We ran PBEsol on the (001) face of Ruddlesden-Popper barium orthoplumbate (13.3 Å film) and found that its ionization energy is 4.05 eV. We ran PBE on a neutral vacancy on the Cr sublattice in tetragonal CuAlCr4S8 [I-4m2, #119] (28-atom cell, from the pure elements) and found that its formation energy is 3.06 eV. We ran LDA on the (10-10) face of hexagonal ordered Sn0.5Ge0.5 [P6_3mc, #186] (11.1 Å film, hydrogen-capped) and found that its calculated smallest direct gap is 0.473 eV. When the (110) face of tetragonal Sc2ZnPb [P4/mmm, #123] (4.9 Å film) is calculated with PET-OMAD-S (machine-learned potential), the surface energy is 0.89 J/m2. When a 2D slab of tetragonal tungsten trisulfide [P4/ncc, #130] (3 layers) is calculated with PBE, the calculated band gap is 1.06 eV. When the (110) surface of LiSc [P4/mmm] (12.5 Å film) is calculated with PBEsol, the density of states within about 0.2 eV of the Fermi level is 1.440 states/eV per atom. When the (101) surface of Cu2TlSe2 [I4/mmm] (11.0 Å film) is calculated with PBEsol, the work function is 5.22 eV. We ran HSE06@PBE on rhombohedral SrZrO2 [R3m, #160] and found that its calculated smallest direct gap is 1.212 eV. When monoclinic HfSSe [P2_1/m, #11] is calculated with PBE+D3(BJ), the lattice constant a is 5.957 Å, the lattice constant b is 3.664 Å, the lattice constant c is 6.331 Å, the density is 6.959 g/cm³, the mean distance to the nearest neighbour is 2.577 Å and the β of the conventional cell is 90.68 °. When a neutral Ag vacancy in AgCuAl2O4 [P-6m2] (32-atom cell, from the pure elements) is calculated with SevenNet-0 (machine-learned potential), the formation energy is 0.27 eV. We ran PBE on orthorhombic ordered ScSn0.5Ge0.5SbTe4 [C222, #21] (remark: doubtful: it includes the strain energy of another functional's geometry) and found that its energy of mixing from ScGeSbTe4 and ScSnSbTe4 in the I-4m2 structure is -1.922 meV/atom. When the (001) face of orthorhombic Sc2AlAs3 [Immm, #71] (11.5 Å film) is calculated with LDA, the work function is 4.27 eV. We ran PBEsol on the (010) surface of La2HgPbSi2 [Imm2] (4.6 Å film) and found that its work function is 2.91 eV. When cubic diamond (carbon) is calculated with WC, the calculated band gap is 4.15 eV. In experiments on it, the band gap is 5.4 eV (diamond, 0 K). We ran HSE03 on the (11-20) face of rhombohedral PbSnSSe [R3m, #160] (6.4 Å film) and found that its calculated band gap is 0.69 eV. We ran LDA on PbI2 [P42/mnm] (remark: doubtful: it includes the strain energy of another functional's geometry) and found that its formation energy is -0.89 eV/atom. In the lab, PbI2 (P-3m1) shows a formation enthalpy of -175.5 kJ/mol (standard enthalpy quoted from a thermochemical table).